DFT results

Formula & Symmetry & observed & Theory & Result \\
\hline
AlInGa2O6 & P31 & - & MACE-MPA-0 (machine-learned potential) & transverse speed of sound in a polycrystal 2.507 km/s; elastic Debye temperature 339.2 K \\
Ni1 Ti1 & Pnma & Ni1 Ti1 (P21/m): volume = 13.73 Å³/atom (diffraction) & r²SCAN+rVV10 & volume 13 Å³ per atom \\